Calculated properties

Calculations on W4MnSi2 in C2 with r2SCAN meta-GGA yield a mean atomic volume of 14.1 Å³/atom.
Calculations on Sr3LaNb3O12 in R3 with r2SCANh yield a calculated minimum direct band gap of 4.72 eV, a calculated density of 5.75 g/cc and an energy above the lowest-energy combination of other phases of 5 meV per atom.
With r2SCAN meta-GGA, we obtain for Zr2GeO6 in C2/c a formation energy of -3.08 eV/atom.
Calculations on Ti2Co12P7 in P-6 with r2SCAN meta-GGA yield a calculated electronic band gap of 0.00 eV.
With r2SCAN meta-GGA, we obtain for monoclinic ZrMo2O8 (001) in C2/c a γ_surf of 0.56 J m⁻².
With r2SCAN+rVV10, we obtain for LaBi3O6 in P-1 (without spin polarization) a calculated electronic band gap of 1.95 eV.
Calculations on Heusler Rh2MnSi with r2SCAN meta-GGA yield a maximum magnetic moment on an individual atom of 3.82 μB, a magnetisation μ_0M of 1.11 T, an abs(P(E_F)) of 85 % and a FM stabilisation energy against the most favourable competing order of 96 meV per magnetic atom.
With r2SCAN meta-GGA, we obtain for GdZn3O4 in P3 a mean atomic volume of 13.3 Å³/atom.
With r2SCAN+rVV10, we obtain for LaTaON2 (110) in I2_12_12_1 a γ_surf of 1.83 J m⁻².
With r2SCAN meta-GGA, we obtain for Ni4N in Pm-3m a formation energy of 0.09 eV/atom.
Calculations on BaSrCa2Si2 in Pmn2_1 with r2SCAN meta-GGA yield a mean atomic volume of 31.7 Å³/atom.
With r2SCAN meta-GGA, we obtain for TiMnSb in P4/nmm a compression modulus of 87 GPa.
With r2SCAN meta-GGA, we obtain for FeSi3 in P2/m a mean atomic volume of 13.3 Å³/atom.
With r2SCAN+rVV10, we obtain for InVTe3 in Pnma a formation energy of -0.47 eV/atom.
Calculations on ZnTi2GeS6 in P-3m1 with r2SCAN+rVV10 yield a formation energy of -0.98 eV/atom.
Calculations on GeSbBr8 in P-1 with r2SCAN+rVV10 yield a mean atomic volume of 34.9 Å³/atom.
With r2SCAN meta-GGA, we obtain for the (001) surface of TaMoC in C2/m a γ_surf of 2.37 J m⁻².
With r2SCAN meta-GGA, we obtain for GeSe2S in P3_221 a mean atomic volume of 34.8 Å³/atom.
Calculations on Ca3SeF4 (10-14) in R-3m with r2SCAN meta-GGA yield an ionization potential (IP) of 4.55 eV.
Calculations on ScTaO3S in Cm with r2SCAN+rVV10 yield a mean atomic volume of 13.4 Å³/atom.
Calculations on KFeMoO5 in Pnna with r2SCAN meta-GGA yield a mean atomic volume of 18.5 Å³/atom.
Calculations on PtInS4 in P3 with r2SCAN+rVV10 yield a calculated density of 5.38 g/cc, an energy above the lowest-energy combination of other phases of 42 meV per atom, a cohesive energy E_c of 4.01 eV/atom and a total DOS at the Fermi energy of 0.02 per eV per atom.
With r2SCAN+U, we obtain for ZrTiF6 in Fm-3m a net magnetization of 0.00 μB/atom.
Calculations on HfZr2N4 in C2/m with r2SCAN meta-GGA yield a net magnetization of 0.00 μB/atom.
Calculations on Mn(SO4)2 in P-3 with r2SCAN+U+rVV10 yield a compression modulus of 35 GPa.
With r2SCAN+U+rVV10, we obtain for InCrBr7 in P-1 (remark: the magnetic order is undecided) a maximum magnetic moment on an individual atom of 2.92 μB, a magnetisation μ_0M of 0.13 T and a FM stabilisation energy against the most favourable competing order of 0.0 meV per magnetic atom.
With r2SCAN+DMFT at 600 K with a fixed double counting, paramagnetic, we obtain for Ti3TaC in C2/m a PM-state E_gap (DMFT) of 0.0 eV, a mass renormalisation factor within DMFT of 1.13, a γ_DMFT per f.u. of 14.5 mJ/(mol K²), a maximum DMFT instantaneous local moment √⟨m_z²⟩ of 1.58 μB and a DMFT long-time local moment along one axis in the paramagnetic state, maximum over sites of 0.15 μB.
With DFT (PBEsol), we obtain for Ca2YSe in P4/nmm (compare: mixture) a GGA-PBEsol atomic volume of 32.64 Å³/atom and a PBEsol formation enthalpy ΔH_f at 0 K of -0.916 eV/atom.
With r2SCAN meta-GGA, we obtain for Fe2Ni2Ir in Cmcm a calculated density of 11.62 g/cc, an energy above the lowest-energy combination of other phases of 49 meV per atom, a cohesive energy E_c of 5.26 eV/atom and a total DOS at the Fermi energy of 0.41 per eV per atom.
As measured, V3O5 (P2/c) has an ordered moment of 1.28 μB (for V, the largest among four V sites, at 1.5 K, by neutron diffraction, on a powder). Calculations on V3O5 in P2/c with r2SCAN+U yield a maximum magnetic moment on an individual atom of 1.53 μB, a magnetisation μ_0M of 0.71 T and a FM stabilisation energy against the most favourable competing order of 9 meV per magnetic atom.
Calculations on K4Fe3GaO8 in Cc with r2SCAN+U yield a mean atomic volume of 15.2 Å³/atom.
Calculations on MnRhO2(SeO3) in P1 with r2SCAN+U+rVV10 yield a formation energy of -1.22 eV/atom.